Simulation summary

Task: estimate the PET-MAD-S 1.6 (machine-learned potential) result for TiVSi<sub>2</sub> (Cmmm).
Answer: formation energy -0.40 eV per atom

Task: estimate the DFT (PBE) result for WAg (Cmmm).
Answer: formation energy 0.66 eV per atom

Q: What does DFT (PBE) give for NiAs-type niobium monosulfide (P6<sub>3</sub>/mmc)?
A: The density is 6.479 g/cm³, the mean distance to the nearest neighbour is 2.547 Å, the lattice constant a is 3.322 Å, the lattice constant c is 6.703 Å and the mean distance from the S site to its 6 nearest neighbours is 2.547 Å.
Experimentally, NbS (P63/mmc) has a = 3.32, c = 6.46 Å (NiAs type, with excess S, X-ray powder diffraction).

Q: What does rev-vdW-DF2 give for MgPb2O3 (P4mm)?
A: The hole mass (harmonic mean over directions) is 1.833 m_e.

Task: estimate the revTPSS result for FePdCo2 (P4/mmm) (remark: doubtful).
Answer: mean Fermi velocity 3.563 10⁵ m/s

Task: estimate the HSE06@PBE result for WMoS3Se (P3m1) (+1% biaxial strain in the (0001) plane).
Answer: theoretical smallest direct gap 1.504 eV

Task: estimate the AM05 result for MnRu<sub>3</sub>Pt<sub>2</sub>Pd<sub>2</sub> (Pmmm) (remark: not the ground state).
Answer: density of states within about 0.2 eV of the Fermi level 1.204 states/eV per atom, spin polarisation near the Fermi level 19.59 % and largest spin moment on one atom 1.933 μB

Q: What does DFT (r2SCAN) give for SnGeHf2O8 (Cmm2) (at 6 GPa)?
A: The hole mass (harmonic mean over directions) is 1.827 m_e.

Task: estimate the DFT (PBEsol) result for K2TaVO6 (Amm2) (-1.5% biaxial strain in the (001) plane).
Answer: lattice constant a 7.479 Å, lattice constant b 5.569 Å, lattice constant c 5.789 Å, density 5.593 g/cm³, mean distance to the nearest neighbour 1.984 Å and shortest distance from K to its first shell of neighbours 2.683 Å

Q: What does DFT (r2SCAN) give for Hf2ZrTiO8 (R3m) (at 4 GPa)?
A: The hole mass (harmonic mean over directions) is 0.744 m_e.

Task: estimate the SevenNet-l3i5 (machine-learned potential) result for B20 CoGe (P213).
Answer: volume 12.5 Å³ per atom

Q: What does PET-OMAD-S (machine-learned potential) give for CuAsSe<sub>2</sub> (I-42d)?
A: The volume is 23.7 Å³ per atom.

Q: What does DFT (LDA) give for Ba2SiN2Cl2 (C2/m)?
A: The mean electron effective mass is 0.46 electron masses.

Task: estimate the PET-OMat-S (machine-learned potential) result for Pb<sub>3</sub>C<sub>2</sub>Ge (P3m1).
Answer: elastic constant C44 18.81 GPa, Poisson's ratio (Hill average) 0.342, longitudinal speed of sound in a polycrystal 3.038 km/s, transverse speed of sound in a polycrystal 1.487 km/s and elastic Debye temperature 173.7 K

Task: estimate the SevenNet-l3i5+D3(BJ) (machine-learned potential) result for 3R-WS2 (R3m) (+2% biaxial strain in the (10-10) plane, other dimensions held).
Answer: energy relative to the unstrained cell 5.972 meV/atom and mean in-plane stress, positive in tension 2.605 GPa

Task: estimate the DFT (PBEsol) result for ordered Sn<sub>0.25</sub>Ge<sub>0.25</sub>Si<sub>0.5</sub>O<sub>2</sub> (Cmmm) (at 15 GPa).
Answer: longest distance from O to its first shell of neighbours 2.170 Å and change in volume -5.199 %

Task: estimate the optB86b-vdW result for a sheet of Sn<sub>2</sub>PtS<sub>2</sub>Se<sub>4</sub>.
Answer: theoretical band gap 1.01 eV

Task: estimate the DFT (PBEsol) result for KLaTi<sub>2</sub>O<sub>6</sub> (Fm-3m).
Answer: theoretical smallest direct gap 1.706 eV

Q: What does DFT (r2SCAN) give for Sb4SeTe5 (P1) (-0.5% biaxial strain in the (010) plane)?
A: The theoretical smallest direct gap is 0.235 eV.

Q: What does rev-vdW-DF2 give for FeWS3Se (#156) (under 0.5 GPa pressure)?
A: The net magnetic moment is 0.28 μB per atom.

Q: What does DFT (r2SCAN) give for PdCoOTe (R3m)?
A: The net magnetic moment is 0.67 μB per atom.

Task: estimate the HSE06@PBE result for a sheet of CdTeMoO<sub>6</sub> (isotropic in-plane strain of +1%).
Answer: theoretical smallest direct gap 4.958 eV

Task: estimate the DFT (PBEsol) result for ordered Cs<sub>0.5</sub>Li<sub>0.5</sub>TaO<sub>3</sub> (Pmm2).
Answer: volume 17.8 Å³ per atom

Q: What does hybrid DFT (HSE06) give for a sheet of nickel oxide (remark: doubtful: this k-mesh is coarse for a metal)?
A: The work function is 5.20 eV.

Task: estimate the DFT (PBE) result for barium iron tantalate (P4/mmm) (remark: not the ground state).
Answer: volume 13.8 Å³ per atom

Q: What does MACE-MPA-0 (machine-learned potential) give for CoNi<sub>3</sub>Si<sub>8</sub> (Cmmm) ((001)-plane biaxial strain: +1%)?
A: The energy relative to the unstrained cell is 2.122 meV/atom and the mean in-plane stress, positive in tension is 2.482 GPa.

Q: What does PW91 give for TaNb<sub>2</sub>C<sub>3</sub> (Immm) (-0.75% uniaxial strain parallel to [001])?
A: The density of states within about 0.2 eV of the Fermi level is 0.338 states/eV per atom.

Q: What does DFT (LDA) give for VMn (Pm-3m) (remark: doubtful)?
A: The density of states within about 0.2 eV of the Fermi level is 0.355 states/eV per atom.

Q: What does DFT (PBEsol) give for alpha-titanium (+1.5% uniaxial strain parallel to [0001])?
A: The density of states within about 0.2 eV of the Fermi level is 1.080 states/eV per atom, the mean Fermi velocity is 2.718 10⁵ m/s, the energy relative to the unstrained cell is 1.700 meV/atom and the uniaxial stress, positive in tension is 2.202 GPa.

Task: estimate the revPBE result for AlSb (F-43m).
Answer: volume 30.6 Å³ per atom
Experimentally, it has a volume of 28.86 Å³/atom (diffraction).

Task: estimate the PET-OMat-S (machine-learned potential) result for Rb2LiSbI6 (Fm-3m).
Answer: volume 43.6 Å³ per atom

Task: estimate the DFT (PBEsol) result for rhombohedral barium titanate (-4.5% strain along [0001], no Poisson relaxation) (remark: doubtful).
Answer: mean distance to the nearest neighbour 2.078 Å, shortest distance from O to its first shell of neighbours 1.917 Å and longest distance from O to its first shell of neighbours 1.917 Å